crystal; space group; case; experimental value; method; remark; result
Ge4Si3C; #6; -1.2% biaxial strain in the (100) plane; -; HSE06; -; cell volume per atom 18.3 Å³/atom
MnRe3Ga4Si4; #107; +3% uniaxial strain along [110]; -; HSE06; -; calculated bandgap energy 0.70 eV
LiLa2AuO2Se2; #115; +2.4% biaxial strain in the (001) plane; -; MACE-MPA-0 (machine-learned potential); -; "strain energy 8.061 meV atom⁻¹; average in-plane stress (σxx + σyy)/2 (tensile > 0) 2.696 GPa"
Ti3Mo2Co; #123; -; -; PET-OMat-S (machine-learned potential); -; formation energy per atom -0.17 eV/atom
MgCd2ZnSe4; Pm; at 0.5 GPa; -; r2SCAN; -; εs 8.8
Be3HgTe4; #215; +1.5% biaxial strain in the (110) plane; -; r2SCAN; without LO-TO splitting; highest Γ-point phonon frequency 460 cm⁻¹
Ta2NbW3; #65; -; -; PBEsol; -; cell volume per atom 16.5 Å³/atom
Hf4AgZnN2; #187; -; -; PBEsol; -; "elastic constant C33 251.0 GPa; elastic constant C44 31.19 GPa; ν_VRH 0.335; polycrystalline longitudinal sound velocity 4.359 km s⁻¹; polycrystalline transverse sound velocity 2.171 km s⁻¹; ΘD (elastic) 291.0 K"
In4NP2As; #6; -; -; LDA; -; calculated bandgap energy 0.00 eV
BSe; R-3m; +0.8% biaxial strain in the (0001) plane; -; evGW0@r2SCAN; -; calculated bandgap energy 2.92 eV
Y3ScIr4; #123; -; -; r2SCAN; doubtful; "e-ph resistivity at 300 K (I ∥ ab) 3.652 μΩ cm; ρph(300 K) along c 2.311 μΩ cm; e-ph coupling constant 0.079; electron mean free path λ (300 K) 55.55 nm"
L10 FePt; #123; -; net moment = 1.7 μB/atom; HSE06; -; magnetic moment per atom 1.88 Bohr magnetons per atom
Cs2SeI4; #139; -1.2% biaxial strain in the (001) plane; -; PBEsol; -; εs 7.4
Ni2AuPb; #123; -; -; r2SCAN; -; formation energy per atom 0.19 eV/atom
YHfRu2; #123; -; -; HSE06; -; cell volume per atom 18.0 Å³/atom
langasite-type Ca3Al3Si2TaO14; -; -; static permittivity = 15.3 (along c, 295 K, free); PBEsol; -; εs 17.3